Computed values

Crystal, Space group, Case, Theory, Remark, Electron affinity [eV], experiment
(100) Al1 O4 Ta1 surface, C2/m, 17.4 Å thick, HSE06@PBE, -, 3.17, -
AlBN2, P3m1, "(11-20) surface, 8.6 Å film", HSE06, -, 2.11, -
(11-20) Ge1 Se1 Sn1 Te1 surface, R3m, 6.3 Å thick, LDA, -, 4.31, -
Br1 N1 Zr1, -, "phosphorus-on-nitrogen substitution in a sheet, 1 out of 8", LDA, doubtful, 5.01, -
(11-20) Ga1 In1 P1 Sb1 surface, R3m, 8.4 Å thick, optB88-vdW, -, 3.92, -
(11-20) Mg1 N2 Zr1 surface, R-3m, 8.0 Å thick, HSE06, -, 2.60, -
rock-salt CaTe, Fm-3m, "(001) surface, 15.7 Å film", PBEsol, -, 3.09, CaTe (Fm-3m): electron affinity = 3.53 eV (temperature dependence of conductivity and thermionic emission)
GeSb2SeTe3, -, sheet, PBEsol, doubtful, 5.25, -
(110) CdGeP2 chalcopyrite surface, -, 6.1 Å thick, r²SCAN, -, 4.86, "CdGeP2 (chalcopyrite, I-42d): electron affinity = 3.98 eV"
(110) Au1 Rb1 surface, Pm-3m, 8.9 Å thick, PBE, -, 2.80, -
(11-20) I2 K1 Na1 surface, R-3m, 7.1 Å thick, LDA, -, 1.73, -
Mo1 S4 W1, Pmma, "sheet, layer count 1", rev-vdW-DF2, -, 4.26, -
(11-20) Mg1 O2 Zn1 surface, P3m1, 6.6 Å thick, PBEsol+D3, -, 3.30, -
Sr3P4, Fdd2, "(010) surface, 4.3 Å film", rSCAN, -, 1.79, -
chalcopyrite CuGaSe2, I-42d, "(110) surface, 4.0 Å film", PBE+D3, -, 3.69, CuGaSe2 (I-42d): electron affinity = 4 eV
(010) Al2 As2 Ga1 P1 surface, Cm, 4.0 Å thick, AM05, -, 3.65, -